When a Sc atom occupying a Nb lattice site in Nb3Te (Pm-3n) (1/24 substitution) is calculated with optB88-vdW (remark: doubtful: it includes the strain energy of another functional's geometry), the substitution energy is -0.56 eV.

When the (100) face of Ca2ZrO4 (Pbam) (film thickness 14.2 Å) is calculated with rVV10, the electron affinity is 3.55 eV.

We ran DFT-r2SCAN on As substituting for Te (site 3 of 5) in Ge7S2Te5 (Cm) (1 in 15) and found that its substitution energy is 0.56 eV.

When ZnGa2Po2Te2 (C2) is calculated with v2-sregTM (remark: doubtful), the mean electron mass is 0.07 electron masses.

When ScTi3In3 (P63/m) is calculated with r2SCAN+SOC (remark: doubtful: it includes the strain energy of another functional's geometry), the energy of formation is -0.26 eV per atom.

We ran PBE0-1/3 on a neutral H vacancy (site 2 of 2) in NaAcFeH6 (P3m1) (periodic cell with 27 atoms) and found that its calculated widest gap near the Fermi level is 3.239 eV, its calculated gap between filled and empty levels is 3.239 eV, its net spin moment of the cell is 1 μB and its largest spin moment on one atom is 0.372 μB.

When undoped LiNbO3 (R3c) is measured, the optical gap is 3.85 eV (optical absorption). When a Se atom occupying a Li lattice site in ferroelectric lithium metaniobate (R3c) (1/8 substitution) is calculated with mTASK, the calculated widest gap near the Fermi level is 2.193 eV and the calculated gap between filled and empty levels is 0.000 eV.

When a Se atom occupying a S lattice site (site 2 of 2) in Al2S2ClBr (Cm) (1/12 substitution) is calculated with MACE-MPA-0+D3(BJ) (machine-learned potential), the substitution energy is 0.47 eV.

We ran DFT-r2SCAN on the (110) face of Pd4SiP (I41/amd) (film thickness 6.0 Å) and found that its mean distance to the nearest neighbour is 2.417 Å, its distance between the film's outermost nuclei is 3.977 Å and its shortest distance between two atoms is 2.386 Å.

When the (110) surface of VWGeSi3 (P4mm) (4.5 Å film) is calculated with DFT-PBEsol, the surface energy is 2.13 J/m².

When KNa2Au3As2 (R-3m) is calculated with DFT-PBEsol, the elastic constant C44 is 17.77 GPa, the Poisson's ratio (Hill average) is 0.306, the longitudinal speed of sound in a polycrystal is 2.750 km/s, the transverse speed of sound in a polycrystal is 1.453 km/s and the elastic Debye temperature is 169.1 K.

We ran DFT-PBEsol on Ta2W3MoN6 (P3m1) and found that its density of states within about 0.4 eV of the Fermi level is 0.621 states/eV per atom.

When a Bi atom occupying a Te lattice site in HfSnS2Te2 (Imma) (1/8 substitution) is calculated with DFT-PBEsol, the density of states within about 0.4 eV of the Fermi level is 0.228 states/eV per atom.

When an In atom occupying a Bi lattice site in PtPb3Bi (P42/mnm) (1/8 substitution) is calculated with rev-vdW-DF2, the density of states within about 0.4 eV of the Fermi level is 0.459 states/eV per atom.

When the (100) surface of Ir2Pt (I4/mmm) (8.2 Å film) is calculated with DFT-r2SCAN, the mean distance to the nearest neighbour is 2.608 Å, the distance between the film's outermost nuclei is 6.616 Å and the shortest distance between two atoms is 2.546 Å.

We ran MACE-MPA-0 (machine-learned potential) on Pt3NiAl4 (P4/mmm) (remark: doubtful: it relaxed to a cell whose proportions differ from the given one's by over 8%) and found that its bulk modulus is 202 GPa.

When the (100) face of CaRhSi (P4/nmm) (film thickness 10.2 Å) is calculated with HISS, the density of states within about 0.2 eV of the Fermi level is 0.372 states/eV per atom.

When bulk BaMoO4 (I41/a) is measured, the band gap is 4.43 eV (Urbach fit of absorption edge). When the (001) surface of BaMoO4 (P21/m) (14.9 Å film) is calculated with DFT-HSE06, the calculated smallest direct gap is 5.688 eV.

We ran DFT-r2SCAN on the (101) face of AgSn (I4/m) (film thickness 8.9 Å) and found that its mean distance to the nearest neighbour is 2.854 Å, its distance between the film's outermost nuclei is 7.784 Å and its shortest distance between two atoms is 2.795 Å.

When the (010) surface of ScO2 (C2/m) (8.4 Å film) is calculated with DFT-r2SCAN, the ionization potential is 4.76 eV.

We ran DFT-r2SCAN on the (110) face of Ni4InSb (Cmcm) (film thickness 10.9 Å) and found that its surface energy is 1.54 J/m².

When neutral Nb on the Pd site in NbPt5Pd2 (I4/mmm) (periodic cell with 32 atoms) is calculated with DFT-r2SCAN, the mean outward shift of the defect site's first shell of neighbours is -0.027 Å and the largest shift of a host atom is 0.048 Å.

When Ag substituting for In (next to 4 Au, 3 Sb and 3 Sn) in Au4In3SnSb4 (Cm) (1 in 9) is calculated with DFT-r2SCAN, the density of states within about 0.4 eV of the Fermi level is 0.340 states/eV per atom.

When a (010) film of Pt5In (about 12 Å thick, with Cu for the outermost Pt) is calculated with DFT-PBEsol, the mean distance to the nearest neighbour is 2.646 Å, the height between the outermost atoms is 9.457 Å and the distance from a replaced site to the nearest atom of the rest of the film is 2.552 Å.